Calculated properties

| crystal | symmetry | system | experiment | functional | remark | result |
|---|---|---|---|---|---|---|
| InS | No. 187 | - | InS (Pnnm): highest zone-centre phonon 317.6 cm⁻¹ (single crystal, 300 K, Raman scattering) | PBE+D3(BJ) | without LO-TO splitting | highest zone-center phonon frequency 289 cm⁻¹ |
| ordered Sn₁.₅Ge₁.₅N₄ | No. 174 | +3% biaxial strain in the (0001) plane, other dimensions held | - | DFT-PBE | - | mean distance to the nearest neighbour 1.940 Å; shortest distance from Sn to its first shell of neighbours 2.040 Å; longest distance from Sn to its first shell of neighbours 2.124 Å |
| W₃S₄Se₂ | - | 2D slab, +3% biaxial strain in its plane | - | DFT-HSE06 | doubtful | electron affinity 3.81 eV |
| InGa4P2Sb3 | R3m | - | - | revPBE+D3(BJ) | - | volume 26.1 Å³ per atom |